First-principles data

| compound | space group | case | theory | mean atomic volume [Å3/atom] | experiment |
|---|---|---|---|---|---|
| Al4N3F3 | C2 | -2% biaxial strain in the (001) plane | PET-OMAD-S+D3(BJ) (machine-learned potential) | 9 | - |
| orthorhombic CaPbHf2O6 | Amm2, no. 38 | - | PBEsol | 13 | - |
| cubic TiO2 | Fd-3m, no. 227 | uniaxial strain ∥ [001]: -2.4% | PBE | 25 | unstrained TiO2 (P42/mnm): volume = 10.39 Å³/atom (300 K, diffraction) |
| tetragonal Ni5Pd3 | I4/mmm, no. 139 | biaxially strained by +0.5% in the (001) plane | PBE | 13 | - |
| trigonal LiAu2 | P-3m1, no. 164 | biaxially strained by +3.6% in the (0001) plane | PBE | 17 | - |
| K2Na6Ni5O10 | Cm | - | PBE+U | 14 | - |
| hexagonal Ag3Cd | P6_3/mmc, no. 194 | uniaxial strain ∥ [0001]: -0.75% | PBEsol | 17 | - |
| cubic Tl3SbBr6 | Fm-3m, no. 225 | at 6 GPa | AM05 | 32 | - |
| tetragonal NiO | P4/nmm, no. 129 | - | rev-vdW-DF2 | 10 | NiO (Fm-3m): volume = 9.11 Å³/atom (diffraction) |
| Ga3As2Bi | I-4m2 | - | r²SCAN | 26 | - |
| trigonal Hf2Ti2AlN3 | P-3m1, no. 164 | at 4 GPa | PBEsol | 12 | - |
| orthorhombic Fe3Co2Ni7 | Pmm2, no. 25 | biaxially strained by +1.2% in the (001) plane | EAM (force field) | 11 | - |
| monoclinic Ga4P3Sb | Cm, no. 8 | - | PBEsol | 22 | - |
| CuMnSb | I-4m2 | - | PET-OMat-S (machine-learned potential) | 19 | - |
| tetragonal MnTaNbO6 | P4_2nm, no. 102 | - | PBEsol | 12 | - |
| rhombohedral Co4GeSi3 | R3, no. 146 | - | PBE | 11 | - |
| SrCu2As2 | P-3m1 | - | r²SCAN | 21 | - |
| ZrVMo2 | P2/m | - | PBE | 17 | - |
| ScGeSe2I | I-4m2 | - | LDA | 29 | - |
| hexagonal Ho2NiGe3 | P6/mmm, no. 191 | - | PBE | 20 | - |
| monoclinic Zr3CN2 | C2/m, no. 12 | - | SevenNet-l3i5 (machine-learned potential) | 13 | - |
| SrCa3Zn2N4 | Amm2 | - | PET-MAD-S 1.6 (machine-learned potential) | 17 | - |
| orthorhombic Ba2CuCrF8 | Fmmm, no. 69 | biaxially strained by -0.75% in the (100) plane | PET-OMat-S (machine-learned potential) | 17 | - |
| cubic MoTi2Al | Fm-3m, no. 225 | - | PW91 | 16 | - |